Calculated properties

When Cu substituting for Pd (site 2 of 3) in Lu-Pd compound Lu3Pd4 (space group R-3) (1 of 16 replaced) is calculated with PET-MAD-S 1.6 (machine-learned potential), the substitution energy E_sub is 1.35 eV. When BaSrH2Br4 (space group Pm) is calculated with RPA@r2SCAN, the enthalpy of mixing ΔH_mix from the Pm end members BaHBr2 and SrHBr2 is -1.673 meV atom⁻¹. We ran PET-OMat-S+D3(BJ) (machine-learned potential) on InGa4P4Sb (space group Imm2) and found that its bulk modulus B is 68 GPa. When the (10-11) face of SrO (strontium oxide) (space group P63/mmc) (14.9-Å-thick slab) is calculated with DFT (PBEsol), the computed direct gap Eg,dir is 1.962 eV. In experiments on SrO (Fm-3m), the smallest direct gap is 5.79 eV (at X, at an unstated temperature, by optical measurements, on a single crystal).